Simulation summary

Task: estimate the HSE03 result for TiO2 (P42/nmc) (on the lattice of ZrO2).
Answer: calculated band gap 2.79 eV
Experimentally, unstrained TiO2 (phase not stated) has a band gap of 3.0 eV (bulk).

Q: What does rigid-ion Morse (force field) give for SnCaO3 (R-3) (at 3 GPa)?
A: The volume is 13.1 Å³/atom.
When SnCaO3 (R-3) at ambient pressure is measured, the volume is 13.29 Å³/atom (diffraction).

Task: estimate the PBE+D3 result for phenacite-type Ge3N4 (remark: doubtful: it includes the strain energy of another functional's geometry).
Answer: energy relative to the P31c structure 2.44 meV/atom

Q: What does Stillinger-Weber (force field) give for CdHgS2 (P3m1) (+2.4% biaxial strain in the (10-10) plane)?
A: The volume is 25.7 Å³/atom.

Task: estimate the DFT-PBEsol result for Si5CGe4 (R3m) (+2% strain along the [0001] axis, no transverse cell relaxation).
Answer: density of states within about 0.2 eV of the Fermi level 0.102 states/eV per atom, energy relative to the unstrained cell 4.779 meV/atom and uniaxial stress, positive in tension 4.012 GPa

Task: estimate the DFT-PBE result for AlGa2ScO6 (P4/mmm) (at 9 GPa).
Answer: calculated band gap 0.00 eV

Task: estimate the MACE-MPA-0 (machine-learned potential) result for SnSi2GeO8 (P2).
Answer: volume 9.4 Å³/atom

Q: What does PET-MAD-S 1.6 (machine-learned potential) give for NaNbS2 (P63/mmc)?
A: The volume is 17.9 Å³/atom.
When it is measured, the volume is 17.81 Å³/atom (diffraction).

Task: estimate the DFT-PBEsol result for HfFe2BaO6 (P4/mmm).
Answer: density of states within about 0.2 eV of the Fermi level 0.514 states/eV per atom, spin polarisation near the Fermi level -62.10 % and largest spin moment on one atom 2.080 μB

Task: estimate the DFT-PBEsol result for Ge2SbGaSe5 (P3m1) (remark: doubtful: the gap is so narrow that the bands may be crossed or inverted).
Answer: calculated smallest direct gap 0.376 eV

Q: What does DFT-r2SCAN give for ε-Cu3Sn (Pmmn)?
A: The density of states within about 0.2 eV of the Fermi level is 0.256 states/eV per atom.

Q: What does PET-MAD-S 1.6 (machine-learned potential) give for NiAs-type TiAs (P63/mmc) (+1.6% biaxial strain in the (0001) plane, other dimensions held) (remark: without LO-TO splitting)?
A: The highest zone-center phonon frequency is 247 cm-1.